Task: estimate the optB88-vdW result for Pb$_2$GeGa$_5$ (P3m1).
Answer: electronic density of states near the Fermi level (within about 0.2 eV) 0.418 states/eV per atom

Q: What does GGA-PBEsol give for Sc₂TaAsN₄ (P-6m2, no. 187)?
A: The electronic density of states near the Fermi level (within about 0.2 eV) is 0.067 states/eV per atom.

Q: What does revTPSS give for CaGa$_2$ (P6$_3$/mmc)?
A: The electronic density of states near the Fermi level (within about 0.2 eV) is 0.131 states/eV per atom.

Q: What does AM05 give for SrRuNO$_2$ (P4/mmm)?
A: The electronic density of states near the Fermi level (within about 0.2 eV) is 0.729 states/eV per atom and the maximum atom-resolved spin moment is 0.001 μ_B.

In the lab, Ni (Fm-3m) shows an ordered moment of 0.62 μB (for Ni, neutron scattering).
Task: estimate the GGA-PBEsol result for Ni (nickel) (P6$_3$/mmc).
Answer: electronic density of states near the Fermi level (within about 0.2 eV) 1.759 states/eV per atom, average Fermi velocity 2.110 10⁵ m/s, spin polarization ratio near the Fermi energy -80.18 % and maximum atom-resolved spin moment 0.634 μ_B

Q: What does LDA give for Cs$_4$GaVAs$_4$ (I222)?
A: The electronic density of states near the Fermi level (within about 0.2 eV) is 0.247 states/eV per atom, the maximum atom-resolved spin moment is 0.108 μ_B and the spin polarization ratio near the Fermi energy is 28.56 %.

Q: What does LDA give for Ti$_2$MoS$_2$Se$_4$ (P3m1)?
A: The electronic density of states near the Fermi level (within about 0.2 eV) is 0.320 states/eV per atom.

Task: estimate the r²SCAN result for Cd$_2$InPO$_2$ (I4/mmm).
Answer: electronic density of states near the Fermi level (within about 0.2 eV) 0.080 states/eV per atom

Task: estimate the GGA-PBE result for Sr2Co2O5 (P4/mmm) (no spin).
Answer: electronic density of states near the Fermi level (within about 0.2 eV) 1.734 states/eV per atom and total energy with respect to the ferromagnetically initialised solution 592.7 meV per Co atom

Task: estimate the LDA result for Si3C2Ge (I-4m2) (-3% biaxial strain in the (001) plane).
Answer: electronic density of states near the Fermi level (within about 0.2 eV) 0.234 states/eV per atom and mean in-plane stress (negative in compression) -7.609 GPa

Q: What does GGA-PBE give for Nb$_6$CN$_2$ (P$\bar{3}$m1) (-1% biaxial strain in the (0001) plane) (remark: doubtful: the average over energy may be far from the value at the Fermi level itself, and can even change the other way)?
A: The electronic density of states near the Fermi level (within about 0.2 eV) is 0.436 states/eV per atom.

Task: estimate the GGA-PBE result for Mo$_2$Rh$_2$Cu (I4mm).
Answer: electronic density of states near the Fermi level (within about 0.2 eV) 0.802 states/eV per atom